Computed values

compound  symmetry  system  functional  volume [Å^3/atom]  experimental value
beta-Sn  I41/amd  +2.4% uniaxial strain along [001]  r²SCAN  28.0  unstrained Sn (I41/amd): volume 27.06 Å³/atom (298 K, diffraction)
NTi3Zr3  P1, triclinic  at 4.5 GPa  MACE-MPA-0 (machine-learned potential)  17.4  -